Computed values

[HSE06 hybrid DFT] Cd2SiO4 in Pnma: formation energy = -1.92 eV/atom
[r2SCAN meta-GGA] CrB-type ZrNi: formation energy = -0.46 eV/atom; vs measured: formation enthalpy -97.1 kJ/mol (powder, calorimetry)
[r2SCAN+rVV10] NiSi3P4 in I-42m: formation energy = -0.30 eV/atom
[r2SCANh] senarmontite (diantimony trioxide): formation energy = -1.40 eV/atom; vs measured: formation enthalpy -344.3 kcal/mol for Sb4O6, or -1.493 eV/atom (senarmontite, 298 K)